Computed values

DFT-r2SCAN run on CoNiSi2 (#4) finished: formation energy = -0.4 eV/atom
r2SCAN+rVV10 run on Th3PaC4 (R-3m) finished: formation energy = -0.5 eV/atom
DFT-r2SCAN run on Pt3Ge2 (Pnma) finished: shear modulus = 56 GPa, Young's modulus = 153 GPa
DFT-r2SCAN run on Zn3GeAs2S2 (#115) finished: binding energy of a hydrogen-like donor = 12.3 meV, orbital radius of a hydrogen-like donor = 50.7 Å, static permittivity that screens a point charge = 11.5
r2SCAN, for its lowest face run on YO (P-3m1) finished: surface energy = 0.83 J/m², ionisation energy of the face = 3.06 eV
PBEsol, at the ground state's structure run on LuSiO2N (#15) finished: estimated depth of Ce³⁺'s 5d level below the conduction band = 0.53 eV
DFT-r2SCAN run on Co4Ni5Zn (#65) finished: largest atomic moment = 2.00 μB, magnetisation = 1.10 T, size of the spin polarisation at Fermi level = 53 %, lead of parallel spins over the best other order = 14.3 meV per magnetic atom
DFT-r2SCAN run on CaMgGeO4 olivine finished: formation energy = -2.7 eV/atom
DFT-r2SCAN run on ordered Mg0.5Cd0.5As2 (2 1 0) (#14) finished: surface energy = 0.5 J/m2
DFT-r2SCAN run on Ca6Ni16Si7 (#160) finished: volume = 14 Å³/atom
DFT-r2SCAN run on Ni3IrAs3Se5 (0 1 0) (#1) finished: surface energy = 0.6 J/m2
DFT-PBEsol run on Sc15VRu8OsPt7 (11-20) (#160) finished: surface energy = 2.0 J/m2
r2SCAN+rVV10 run on Zr2N2Po (#164) finished: calculated band gap = 0.0 eV
DFT-HSE06 run on BaSrAlNbO6 (F-43m) finished: calculated band gap = 4.5 eV
DFT-r2SCAN run on YPt5As (P4/mmm) finished: density = 15.89 g/cm³, energy above competing phases = -21 meV/atom, cohesive energy = 5.83 eV/atom, states at Fermi level = 0.25 per eV per atom
r2SCAN+U run on Mg10Ni3O16 (#12) finished: density = 3.94 g/cm³, energy above competing phases = 12 meV/atom
r2SCAN+rVV10 run on iridium(III) fluoride (#167) finished: calculated band gap = 1.7 eV
PBEsol against the same mixture relaxed again run on BaMgIr (P4/nmm), compare: mixture finished: energy in PBEsol above the mixture of its competing phases = 48 meV per atom
DFT-r2SCAN run on orthorhombic calcium metagermanate perovskite finished: density = 5.14 g/cm³, energy above competing phases = 60 meV/atom, cohesive energy = 5.34 eV/atom [expt.: density 5.17 g/cm³ (perovskite)]
DFT-r2SCAN run on RbGaSe2 (#15) finished: shear modulus = 14 GPa, Young's modulus = 35 GPa
DFT-HSE06 run on Cu2SiSe3 (P1) finished: formation energy = -0.4 eV/atom
DFT-r2SCAN run on dinickel boride (#205) finished: magnetic moment = 0.0 μB/atom
DFT-HSE06 run on boron thiophosphate (#82) finished: calculated least direct gap = 3.41 eV [expt.: BPS4 (alloy, Ibam): band gap 3.3 eV (UV-vis-NIR spectroscopy)]
r2SCAN+rVV10 run on Li3Ti5Ir3Pt2Sn5 (1 0 3) (#119) (remark: may be polar) finished: surface energy = 2.0 J/m2